LiBeSb (space group F-43m, #216) was studied in PET-MAD-S 1.6 (machine-learned potential), where its volume equals 18 Å³ per atom. In the lab, LiBeSb (P63mc) shows a volume of 16.78 Å³/atom (diffraction).

Rb2PbCl6 (space group P-3m1, #164) was studied in optB86b-vdW, where its volume equals 29 Å³ per atom. Measurements on Rb2PbCl6 (Fm-3m) find a volume of 29.46 Å³/atom (diffraction).

Within GGA-PBEsol, SnGeAs2 (space group I-42d, #122) is found to have a volume of 24 Å³ per atom.

Mg5InGa (space group P4/mmm, #123) was studied in r²SCAN, where its volume equals 22 Å³ per atom.

Within GGA-PBEsol, chalcopyrite-type BeSiP2 is found to have a volume of 16 Å³ per atom.

Within r²SCAN, Cd2Zn2Se3Te (space group Pm, #6) is found to have a volume of 27 Å³ per atom.

PtMn3B2 (space group Fmm2, #42) was studied in HSE, where its volume equals 12 Å³ per atom.

Within PET-OMat-S (machine-learned potential), YNiGa (space group P63/mmc, #194) is found to have a volume of 19 Å³ per atom.

Sr2CuAg3Te4 (space group C222, #21) was studied in PET-OMat-S (machine-learned potential), where its volume equals 27 Å³ per atom.

Within r²SCAN, Nb2C (space group P-3m1, #164) (uniaxially strained by -1.2% along [0001]) is found to have a volume of 14 Å³ per atom.

HfSSe (space group P3m1) was studied in r2SCAN+D3(BJ)+SOC, where its volume equals 24 Å³ per atom.

zinc-blende GaAs was studied in PBEsol+D3(BJ), where its volume equals 22 Å³ per atom. When GaAs (F-43m) is measured, the volume is 22.59 Å³/atom (diffraction).

Within SevenNet-0 (machine-learned potential), GaGeO3 (space group P-31m, #162) is found to have a volume of 13 Å³ per atom.

As4Se3 (space group R-3m, #166) (P = 3 GPa) was studied in MACE-MPA-0+D3(BJ) (machine-learned potential), where its volume equals 21 Å³ per atom.

Within GGA-PBEsol, In3GaPAs3 (space group Amm2, #38) is found to have a volume of 26 Å³ per atom.

Within GGA-PBEsol, BaPdZn2Ga (space group Imm2) (at 2 GPa) is found to have a volume of 20 Å³ per atom.

Rh2CdIn (space group P4/mmm, #123) was studied in SCAN+rVV10, where its volume equals 16 Å³ per atom.

Sc4PtIr3 (space group I4/mmm, #139) was studied in PET-OMat-S (machine-learned potential), where its volume equals 17 Å³ per atom.

ScZrAuZn (space group P4mm) was studied in GGA-PBEsol, where its volume equals 18 Å³ per atom.

Within r2SCAN+rVV10+SOC, Zn4SSe3 (space group I-42m, #121) is found to have a volume of 22 Å³ per atom.

Ti5Pt3 (space group P4/mmm, #123) was studied in GGA-PBEsol, where its volume equals 16 Å³ per atom.

Within PET-MAD-S 1.6 (machine-learned potential), WSi (space group P213, #198) is found to have a volume of 14 Å³ per atom.

Within r²SCAN, Cu3In (space group Pm-3m, #221) is found to have a volume of 14 Å³ per atom.

Sr2Ca2Mg2Sb2AsP (space group Cm, #8) was studied in HSE, where its volume equals 29 Å³ per atom.

Within r²SCAN, SrNiGaGe2 (space group I4mm, #107) is found to have a volume of 19 Å³ per atom.

Within PET-OMat-S (machine-learned potential), Ag2CdSiSe4 (space group Pmn21) is found to have a volume of 26 Å³ per atom.

Within HSE, Hf2GaC (space group P63/mmc) is found to have a volume of 16 Å³ per atom.

Within r²SCAN, zinc-blende HgSe (space group F-43m) is found to have a volume of 30 Å³ per atom. Measurements on it find a volume of 27.98 Å³/atom (diffraction).

LaYTe2F2 (space group P2/m) was studied in GGA-PBEsol, where its volume equals 26 Å³ per atom.

AlVO4 (space group F-43m, #216) was studied in PBEsol+U, where its volume equals 22 Å³ per atom.

Within r2SCAN+D4+SOC, GaAl3P2Sb2 (space group P-4m2, #115) (uniaxially strained by +2% along [001]) is found to have a volume of 24 Å³ per atom.

Within LDA, AgBi3S6 (space group P-1, #2) (uniaxially strained by +1.6% along [010]) is found to have a volume of 23 Å³ per atom.